First-principles data

When tetragonal La₂WO₆ (space group I-42m) (-2% biaxial strain in the (001) plane) is calculated with CHGNet 0.3.0 (machine-learned potential), the mean atomic volume is 16.6 Å³ per atom. As measured, unstrained La2WO6 (Pmn21) has a volume of 15.04 Å³/atom (298 K, diffraction).
When WRe3Se5Te3 (space group P3m1) is calculated with rVV10, the mean atomic volume is 23.3 Å³ per atom.
When wurtzite CuH (-1% biaxial strain in the (10-10) plane) is calculated with PBEsol, the mean atomic volume is 7.7 Å³ per atom. Measurements on unstrained CuH (P63mc) find a volume of 8.36 Å³/atom (diffraction).
We ran PBEsol on rhombohedral ordered Hf₀.₇₅Zr₀.₂₅Mo₂ (space group R3m) (-0.8% biaxial strain in the (0001) plane) and found that its mean atomic volume is 17.5 Å³ per atom.
We ran PET-OMat-S (machine-learned potential) on Bi4Ti3O12 (space group C2/m) (+1.6% biaxial strain in the (001) plane) and found that its mean atomic volume is 13.7 Å³ per atom. Experiment gives unstrained Bi4Ti3O12 (Fmmm) a volume of 12.97 Å³/atom (diffraction).
When trigonal WSSe (space group P-3m1) is calculated with GFN1-xTB (tight binding), the mean atomic volume is 17.9 Å³ per atom.
We ran PET-MAD-S 1.6 (machine-learned potential) on trigonal CdSiN₂ (space group P3m1) (at 3 GPa) and found that its mean atomic volume is 11.9 Å³ per atom.
We ran PBE on orthorhombic SiCO₄ (space group C222₁) (at 15 GPa) and found that its mean atomic volume is 8.8 Å³ per atom.
When Ga3AlN4 (space group P3m1) (+2% uniaxial strain along [0001]) is calculated with PBE, the mean atomic volume is 11.6 Å³ per atom.
We ran PBEsol on orthorhombic CdZn₆O₇ (space group Imm2) (+0.8% biaxial strain in the (010) plane) and found that its mean atomic volume is 12.5 Å³ per atom.
When TiSi2N4 (space group I-42d) is calculated with PET-OMat-S (machine-learned potential), the mean atomic volume is 10.7 Å³ per atom.
When trigonal ordered InP₀.₅As₀.₅ (space group P3m1) is calculated with PET-OMAD-S (machine-learned potential), the mean atomic volume is 26.8 Å³ per atom.